Computed values

With PBE, we obtain for Mn2Co6As2P in Pmmn a lattice parameter a of 3.464 angstrom, a cell length b of 12.87 angstrom and a lattice parameter c of 5.914 angstrom.

With LDA, we obtain for Sc3InS3Se3 in #160 a heat of formation of -1.57 eV atom⁻¹.

Calculations on Cs3Bi2Br9 in P-3m1 with PBEsol yield a calculated min. direct gap of 2.408 eV. In the lab, Cs3Bi2Br9 (P-3m1) shows an optical gap of 2.6 eV (trigonal layered perovskite derivative, powder, UV-vis diffuse reflectance).

Calculations on Cd3Br4Cl2 in #2 ((100) in-plane biaxial strain of -3.6%, no out-of-plane cell relaxation) with MACE-MPA-0+D3(BJ) (machine-learned potential) yield a strain energy per atom of 14.85 meV per atom and a half-trace of the in-plane stress tensor (compression negative) of -2.610 GPa.

With PET-OMat-S (machine-learned potential), we obtain for LaSc2RuO6 in #146 (+4.5% shear, axes [0001] and [1-100]) a strain energy per atom of 3.887 meV per atom and a shear stress of 2.116 GPa.

With PBE, we obtain for BaSrTi2O6 in Fm-3m (-1.5% biaxial strain in the (001) plane) a volume of 12.4 Å³ per atom.

Calculations on ZrO2 in Pbcn with HSE06 yield a calculated band gap of 6.05 eV. As measured, ZrO2 (phase not stated) has a band gap of 5.8 eV.

Calculations on Ti3MoSi2C6 in #5 (+2% equibiaxial strain in (001)) with r2SCAN yield a DOS within ~0.4 eV of EF of 0.451 states/eV per atom, a strain energy per atom of 6.746 meV per atom and a half-trace of the in-plane stress tensor (compression negative) of 4.345 GPa.

Calculations on Ga6PAs2Sb3 in Pm (+1% uniaxial strain along [010]) with PET-OMat-S (machine-learned potential) yield a strain energy per atom of 0.655 meV per atom and an axial stress under uniaxial loading (tensile positive) of 0.799 GPa.

With SCAN, we obtain for RhFe in #221 (with the lattice vectors of CoFe) a total magnetic moment per atom of 2.12 μB/atom. Experiment gives unstrained RhFe (CsCl-type, Pm-3m) a saturation moment per atom of 1.85 μB (polycrystal, 52.0 at.% Rh; high-temperature ferromagnetic phase, extrapolated to 0 K, magnetization).

With SevenNet-0 (machine-learned potential), we obtain for Rb2Al2SO3 in R-3m a C44 of 19.16 GPa, a Poisson's ratio νH in the Hill approximation of 0.306, a polycrystalline P-wave velocity of 5.702 km/s, a transverse sound velocity vt of the polycrystalline aggregate of 3.016 km/s and a Debye temperature from elastic wave velocities of 367.1 K.

With PBE, we obtain for Cd3BiNAs2 in P-6m2 (at 4.5 GPa) a volume of 25.6 Å³ per atom.

Calculations on Mg4SnO5 in #166 (with the lattice vectors of Mg4ZnO5) with PBE yield a harmonic mean of the directional hole effective masses of 1.330 mₑ.

Calculations on Ga2AlAs2Sb in #156 with PBEsol yield a B0 of 62 GPa.

With r2SCAN, we obtain for WMoO6 in Cmm2 (-3% uniaxial strain along [001]) a calculated band gap of 1.84 eV.

With PBE, we obtain for PdNi3 in #225 a volume of 12.2 Å³ per atom.

With optB86b-vdW, we obtain for beta-brass (CuZn) (remark: without LO-TO splitting) a highest phonon wavenumber at q = 0 (without LO–TO splitting) of 199 cm-1.

Calculations on rutile-type FeF2 with PBE (remark: not the ground state) yield a mass per unit volume of 4.113 g/cm3, an average nearest-neighbor distance ⟨dNN⟩ of 2.014 angstrom, a lattice parameter a of 4.732 angstrom, a lattice parameter c of 3.384 angstrom and an average of the 6 shortest interatomic distances from the Fe site of 2.107 angstrom. As measured, it has a density of 4.28 g/cm³ (rutile) and a = 4.695, c = 3.31 Å (rutile).

Calculations on InAlO3 in R32 (+1% biaxial strain in the (0001) plane) with PBEsol yield a lattice parameter a of 5.240 angstrom, a lattice parameter c of 13.48 angstrom, a mass per unit volume of 5.898 g/cm3, an average nearest-neighbor distance ⟨dNN⟩ of 1.980 angstrom, a shortest bond length from In to its first coordination sphere of 2.088 angstrom and a largest In–ligand distance in the first coordination shell of 2.296 angstrom.

With PBE, we obtain for LaLuSc2O6 in #6 (remark: doubtful) an average electron effective mass of 1.44 mₑ.

Calculations on hcp Ti (uniaxial [0001] strain of +2.25%) with PBEsol yield a calculated band gap of 0.00 eV. When unstrained Ti (P63/mmc) is measured, the band gap is 0 eV (a metal, no gap).

Calculations on anti-K2NiF4-type Sr4Sb2O with PBEsol yield a B0 of 45 GPa.

With WC, we obtain for matlockite-type SrFBr (+5.4% shear, axes [001] and [110]) an average electron effective mass of 0.51 mₑ.

With mBJ, we obtain for NaSbS3 in R3c a calculated band gap of 0.71 eV.

With PET-OMat-S (machine-learned potential), we obtain for ordered In0.25Ga0.75Sb in #38 (external pressure of 1 GPa) a volume of 30.9 Å³ per atom.

With SevenNet-0 (machine-learned potential), we obtain for IrPdNi2Si4 in #6 a heat of formation of -0.58 eV atom⁻¹.

With HSE06, we obtain for LaLuAl2O6 in #155 a calculated min. direct gap of 6.811 eV.

With PBEsol, we obtain for TeMoO6 in #123 (external pressure of 5 GPa) a lattice parameter a of 3.745 angstrom, a lattice parameter c of 7.483 angstrom, a mass per unit volume of 5.055 g/cm3, an average nearest-neighbor distance ⟨dNN⟩ of 1.871 angstrom and an average of the 6 shortest interatomic distances from the Te site of 1.873 angstrom.

Calculations on GeSi2N4 in #11 (uniaxial [001] strain of +2.4%) with PET-OMAD-S (machine-learned potential) yield a strain energy per atom of 5.462 meV per atom and an axial stress under uniaxial loading (tensile positive) of 6.700 GPa.

With r2SCAN+rVV10, we obtain for Nb3VO8 in #10 (remark: doubtful: it includes the strain energy of another functional's geometry) a heat of formation of -2.75 eV atom⁻¹.

Calculations on Ga2NP in Cm (+0.5% uniaxial strain along [001]) with PBEsol yield a lattice parameter a of 12.91 angstrom, a cell length b of 3.513 angstrom, a lattice parameter c of 6.111 angstrom, a mass per unit volume of 4.968 g/cm3, an average nearest-neighbor distance ⟨dNN⟩ of 2.074 angstrom and a shortest bond length from P to its first coordination sphere of 2.251 angstrom.

With PBE, we obtain for Na2LiF3 in #164 (-2% equibiaxial strain in (0001)) (remark: without LO-TO splitting) a highest phonon wavenumber at q = 0 (without LO–TO splitting) of 491 cm-1.